YbNi3 (R-3m): calculated and measured properties

### Formation energy
| source | value | notes |
|---|---|---|
| expt. | -104 kJ/mol, or -0.2695 eV/atom | formation enthalpy |
| r2SCAN | -0.276 eV/atom | calculated |

### Net moment
| source | value | notes |
|---|---|---|
| expt. | 0.5 μB | saturation moment per atom, probably not fully saturated |
| r2SCAN | 0.335 μB/atom | calculated |